Calculated properties

Task: estimate the PET-OMat-S (machine-learned potential) result for Ti4CoCu8Al3 (#123) (remark: without LO-TO splitting).
Answer: highest optical phonon frequency at Γ 277 cm-1

Q: What does GAM give for Ta6V2Pd (#71)?
A: The density of states within about 0.2 eV of the Fermi energy is 0.972 states/eV per atom.

When TiSe2 (P-3m1) at ambient pressure is measured, the volume is 21.80 Å³/atom (diffraction).
Q: What does r2SCAN+D3(BJ) give for 1T-titanium(IV) selenide (4 GPa, 1T-type octahedral starting geometry)?
A: The average volume per atom is 20.0 A^3/atom.

Task: estimate the PBEsol result for ScMnGa (#129).
Answer: frequency of the lowest Γ-point optical mode (negative values denote imaginary frequencies) 114.6 cm-1